Simulation summary

monoclinic Cd₂Mn₂SeTe₃ [Cm, monoclinic], (001)-plane biaxial strain: +3% by DFT (LDA) => magnetization M 1.25 μB/atom
tetragonal CHf₅N₄ [I4/mmm, tetragonal], uniaxial [110] strain of -4.5% by DFT-PBE => length of lattice vector a 3.159 Å, c 23.04 Å, calculated density 13.90 g cm⁻³, mean nearest-neighbor separation 2.174 Å, minimum first-shell distance around N 2.174 Å, longest center-to-vertex distance in the N coordination polyhedron 2.338 Å
HfZrNb2O8 [Pmm2], +2.25% biaxial strain in the (001) plane, other dimensions held by DFT-PBEsol (remark: doubtful: the average over energy may be far from the value at the Fermi level itself, and can even change the other way) => electronic DOS in a window of about ±0.4 eV centered on the Fermi energy 0.500 states/eV per atom
tetragonal Be₂Ge₂Pb [P4/nmm, tetragonal] by PW91 (remark: doubtful: the k-mesh, or the interpolation on it, may be too coarse) => electronic DOS in a window of about ±0.2 eV centered on the Fermi energy 0.194 states/eV per atom
monoclinic ordered MgS₀.₇₅Te₀.₂₅ [Pm, monoclinic], uniaxial strain ∥ [010]: +2.25%, transverse dimensions constant by SCAN => computed direct band gap 2.733 eV
hexagonal Co₄GePt [P-6m2, hexagonal] by MACE-MPA-0 (machine-learned potential) => lowest zone-centre optic mode frequency (negative when imaginary) -40.28 1/cm
Mn2GaAlPb2 [P4mm] by DFT-PBEsol => electronic DOS in a window of about ±0.2 eV centered on the Fermi energy 0.493 states/eV per atom, spin polarisation near the Fermi level 26.75 %, maximum local spin moment 2.453 Bohr magnetons
tetragonal CoNiSi₄ [P4/mmm, tetragonal], uniaxial [001] strain of -1.5% by GFN1-xTB (tight binding) => V/N 14.1 Å³ per atom
fluorite CdF₂ [Fm-3m, cubic], P = 4 GPa by DFT-PBE => directional harmonic mean hole mass ⟨1/mh*⟩⁻¹ 2.763 m0
rhombohedral Al₃Co [R-3m, rhombohedral] by DFT-PBE => electronic DOS in a window of about ±0.2 eV centered on the Fermi energy 0.501 states/eV per atom, Fermi velocity averaged over the Fermi surface 5.196 10⁵ m/s, spin polarisation near the Fermi level -22.04 %, maximum local spin moment 0.614 Bohr magnetons, free-carrier plasma energy averaged over all directions 6.134 eV, bare in-plane plasma frequency ωp,ab 6.368 eV
C₂Ca-I by GW (G₀W₀@LDA) => computed direct band gap 4.412 eV
orthorhombic GeO₄Zr [Cmmm, orthorhombic] by revPBE => V/N 11.8 Å³ per atom; vs lab value: GeO4Zr (I41/a): volume 10.41 Å³/atom (diffraction)